Simulation summary

| Compound | Space group | Case | Functional | Result | experimental value |
|---|---|---|---|---|---|
| SnCN₂ | R3̄m | - | HSEsol | computed band gap Eg 1.0 eV | - |
| rock-salt ScS | Fm-3m | at 7.5 GPa | GGA-PBE | atomic volume 17 Å3/atom | ScS (Fm-3m) at ambient pressure: volume = 17.23 Å³/atom (diffraction) |